{"compound": "Ga₃Hg₃S₃Te₂Se", "space_group": "P31m", "method": "HSE06+D3(BJ)", "atomic volume [Å^3/atom]": 24}
{"compound": "K3Na6As2P", "space_group": "Immm", "method": "DFT (PBEsol)", "atomic volume [Å^3/atom]": 24}
{"compound": "GaAl₃In₂As₄Sb₂", "space_group": "Cm", "method": "hybrid DFT (HSE06)", "atomic volume [Å^3/atom]": 27}
{"compound": "AlLaSi₂", "space_group": "P-3m1", "method": "DFT (r2SCAN)", "atomic volume [Å^3/atom]": 22, "observed": "volume = 21.80 Å³/atom (diffraction)"}